Calculated properties

- MoSeTe [R3m], +1.5% shear strain between [1-100] and [0001]: PBE+D3(BJ) static dielectric constant 17.9
- Mg3CTe [Pm-3m], +1.6% biaxial strain in the (001) plane, other dimensions held: PBEsol (remark: doubtful) static dielectric constant 31.2
- ZnBeO₂ [P3m1], -1.5% uniaxial strain along [1-100]: PBE static dielectric constant 10.1
- ordered Sc₀.₅Al₀.₅N [P4/mmm]: PBE (remark: doubtful) static dielectric constant 95.9
- ScLiBr₄ [Cmmm]: PBE+D3(BJ) static dielectric constant 15.5
- SbI₃Cl₈ [P1̄]: r2SCAN+D3(BJ)-ATM static dielectric constant 6.9
- antifluorite dipotassium selenide [Fm3̄m], +1.5% biaxial strain in the (001) plane: PBEsol static dielectric constant 6.3
- ordered Ba₀.₅Sr₀.₅TiO₃ [Cm], +4.5% biaxial strain in the (001) plane: PBEsol (remark: doubtful) static dielectric constant 36.7; vs experimental value: unstrained Ba0.5Sr0.5TiO3 (alloy, Pm-3m): static permittivity 1994 (ceramic, 298 K, at 100 MHz)
- disodium telluride [Fm3̄m], +2.4% uniaxial strain along [111], other dimensions held: PBE static dielectric constant 8.4
- cotunnite-type SrH2 [Pnma]: PBEsol static dielectric constant 10.0
- Pb2ZrTiO6 [P4mm], -2% uniaxial strain along [110]: PBEsol static dielectric constant 187.3; vs experimental value: PbZr0.5Ti0.5O3 (tetragonal perovskite, mainly c-axis oriented, slight rhombohedral content, P4mm): static permittivity 250 (film, along c, 300 K, LCR meter)
- wurtzite gallium mononitride [P6₃mc]: PBEsol static dielectric constant 10.4; vs experimental value: static permittivity 9 (wurtzite)